{"compound": "HfAuAl", "space_group": "No. 216", "system": "under biaxial strain of -0.5% in the (001) plane", "method": "GGA-PBEsol", "volume [Å³/atom]": 20.0}
{"compound": "CrB-type TaB", "system": "under biaxial strain of -0.8% in the (001) plane", "measured": "unstrained TaB (Cmcm): volume = 11.21 Å³/atom (diffraction)", "method": "TM", "volume [Å³/atom]": 11.0}
{"compound": "PtS2Cl2", "space_group": "No. 12", "system": "[010] axis strained uniaxially by +0.8%", "method": "vdW-DF3-opt2", "volume [Å³/atom]": 20.6}
{"compound": "Rb2AuCuSe2", "space_group": "No. 12", "system": "[001] axis strained uniaxially by -1%", "method": "GGA-PBEsol", "volume [Å³/atom]": 33.3}
{"compound": "Ba3Cd2Sb4", "space_group": "No. 12", "measured": "volume = 34.31 Å³/atom (120 K, diffraction)", "method": "r2SCAN+D4+SOC", "volume [Å³/atom]": 35.0}
{"compound": "Fe2CoGe", "space_group": "No. 123", "system": "under biaxial strain of -1% in the (100) plane", "method": "PET-OMat-S (machine-learned potential)", "volume [Å³/atom]": 11.8}
{"compound": "IrPTe", "space_group": "No. 198", "method": "PET-OMat-S (machine-learned potential)", "volume [Å³/atom]": 18.8}
{"compound": "Ag2PbSiS2Se2", "space_group": "C2", "method": "GGA-PBEsol", "volume [Å³/atom]": 22.8}
{"compound": "D019 Mn3Sn", "measured": "volume = 15.77 Å³/atom (diffraction)", "method": "HSE", "volume [Å³/atom]": 18.4}
{"compound": "HfTiMnNi", "space_group": "No. 99", "method": "HSE", "volume [Å³/atom]": 14.5}
{"compound": "W2SeO5", "space_group": "No. 139", "method": "HSE", "volume [Å³/atom]": 15.5}
{"compound": "HfScB4", "space_group": "No. 191", "method": "r²SCAN", "volume [Å³/atom]": 10.0}